alpha-CsSnI3; PBEsol0; calculated E_gap: 1.32 eV
hexagonal Mg6SiO8 in P6_3mc; HSE; calculated E_gap: 1.88 eV
matlockite-type BiOCl; HSE06@PBE; calculated E_gap: 3.63 eV; vs experimental value: band gap = 3.19 eV (indirect)
Sc2Ge2Te5 in P-3m1, at 2 GPa; LDA; calculated E_gap: 0.26 eV
BiP in R3m; HSE; calculated E_gap: 0.24 eV
Mg2SnTiO6 in Pmm2; HSE; calculated E_gap: 3.87 eV
orthorhombic Ga2AlN3 in Imm2; HSE06@PBE; calculated E_gap: 3.79 eV; vs experimental value: Ga2AlN3 (alloy, P63mc): band gap = 4.09 eV (film, photoluminescence peak)
monoclinic CoPd3GeSi3 in Pm, +1% (001) biaxial strain; GGA-PBEsol; calculated E_gap: 0.00 eV